Simulation summary

formula; space group; system; method; result; experiment
Gd2Ni2In; P4/mbm; -; PBEsol; "density of states within about 0.2 eV of the Fermi level 0.710 states/eV per atom; spin polarisation near the Fermi level -6.66 %; shear modulus (Hill average) 37.02 GPa; Young's modulus (Hill average) 97.36 GPa; elastic constant C11 127.1 GPa; elastic constant C12 65.96 GPa"; -
Ta2MoS5Se; Cm; -; r2SCAN-L; density of states within about 0.2 eV of the Fermi level 0.626 states/eV per atom; -
MnCo3; P4/mmm; -; LDA; "density of states within about 0.2 eV of the Fermi level 1.599 states/eV per atom; spin polarisation near the Fermi level -24.22 %; largest spin moment on one atom 2.549 μB"; Co0.75Mn0.25 (alloy, Fm-3m): ordered moment 0.6 μB (for Co, average moment)
Ti2Cu6B; Fm-3m; on the lattice of Ti2Ir6B; PBEsol; "density of states within about 0.2 eV of the Fermi level 1.088 states/eV per atom; spin polarisation near the Fermi level 16.08 %; largest spin moment on one atom 0.714 μB"; -
PdCu2Te6; P-31m; +1% biaxial strain in the (0001) plane; r2SCAN; "density of states within about 0.2 eV of the Fermi level 0.503 states/eV per atom; energy relative to the unstrained cell 1.480 meV/atom; mean in-plane stress, positive in tension 1.102 GPa"; -
VTi2S2Se4; P3m1; on the lattice of TaTi2S2Se4; r2SCAN+D3(BJ); "density of states within about 0.2 eV of the Fermi level 0.128 states/eV per atom; spin polarisation near the Fermi level 55.20 %; largest spin moment on one atom 1.218 μB"; -
RhPt5; Cmmm; on the lattice of RhRu5; r2SCAN+SOC; density of states within about 0.2 eV of the Fermi level 1.446 states/eV per atom; -
La6In2C; Fm-3m; at 3 GPa; PBEsol; density of states within about 0.2 eV of the Fermi level 0.886 states/eV per atom; -